Simulation summary

| crystal | symmetry | case | method | mean atomic volume [Å3/atom] | observed |
|---|---|---|---|---|---|
| Rb₂AgFeCl₆ | No. 225 | - | r2SCAN+rVV10 | 25.4 | - |
| BaCrAlP₂ | No. 131 | - | DFT-r2SCAN | 21.1 | - |
| Cu2ZnO4 | Fd-3m | - | DFT-r2SCAN | 10.1 | - |
| SrRu2O6 | C2/m | - | DFT-r2SCAN | 14.1 | - |
| VWN2 | P63/mmc | - | DFT-r2SCAN | 9.7 | - |
| Sc₂Pt₅In₄ | No. 123 | - | DFT-r2SCAN | 18.9 | - |
| TaV₂AsO₈ | No. 44 | - | DFT-r2SCAN | 10.3 | - |
| Tl₂CdSiTe₄ | No. 121 | - | DFT-r2SCAN | 32.7 | - |
| NaNiN | P42/mmc | - | r2SCAN+rVV10 | 14.0 | - |
| BaSbCl | No. 62 | - | DFT-PBE | 32.7 | - |
| TaPtB | No. 63 | - | DFT-r2SCAN | 12.6 | - |
| Mn₂Rh₄GaSb | No. 123 | - | DFT-r2SCAN | 14.5 | - |
| manganese phosphide (MnP) | No. 187 | - | DFT-r2SCAN | 14.7 | MnP (Pnma): volume 12.34 Å³/atom (diffraction) |
| BaSr₂S₄ | No. 71 | - | DFT-r2SCAN | 28.9 | - |
| bromosilane (SiH₃Br) | No. 14 | - | r2SCAN+rVV10 | 16.7 | - |
| Ca₂Ni₃Ru₃B₄ | No. 44 | - | DFT-r2SCAN | 12.1 | - |
| BeI2 | I-42d | no spin | r2SCAN+rVV10 | 32.0 | BeI2 (Ibam): volume 34.29 Å³/atom (diffraction) |
| InSiS₃ | No. 148 | treated as non-magnetic | DFT-r2SCAN | 22.8 | - |
| Y4MnFe3O12 | P21/c | - | DFT-r2SCAN | 11.2 | - |
| LiSrCa | No. 107 | - | DFT-r2SCAN | 40.3 | - |
| DyWO₄Cl | No. 12 | - | r2SCAN+rVV10 | 17.1 | - |
| Cu2MnSe4 | I-42d | - | DFT-r2SCAN | 22.8 | - |
| lithium orthogermanate (Li₄GeO₄) | No. 114 | - | DFT-r2SCAN | 9.2 | Li4GeO4 (Cmcm): volume 9.60 Å³/atom (diffraction) |
| K₄PtO₄ | No. 12 | - | DFT-r2SCAN | 18.7 | - |